DFT results

G0W0 with spin-orbit coupling gives KPtIO6 (space group P312, trigonal) a calculated band gap of 4.12 eV.
HSE06+D3 predicts that Bi2PtO2Se2 (space group Immm, orthorhombic) has a calculated band gap of 1.04 eV.
evGW0 gives CaS2O3·6H2O (space group P-1, triclinic) a calculated band gap of 7.78 eV.
r2SCAN predicts that Mg5Ni3Zn2 (space group Cmcm, orthorhombic) has a calculated band gap of 0.00 eV.
r2SCAN+U gives La2BeNiO5 (space group Imma) a calculated band gap of 2.34 eV.
HSE06+D3 predicts that Ba2PbO4 (space group I4/mmm) has a calculated band gap of 2.66 eV. In experiments on Ba2PbO4 (I4/mmm), the optical gap is 1.45 eV (from a Tauc plot, at an unstated temperature, by diffuse reflectance, on a powder).
r2SCAN+U gives CaNi2O4 (space group Imma) a calculated band gap of 0.08 eV.
r2SCAN gives Ti9Mo3Si4B2 (space group P-62m, hexagonal) a calculated band gap of 0.00 eV.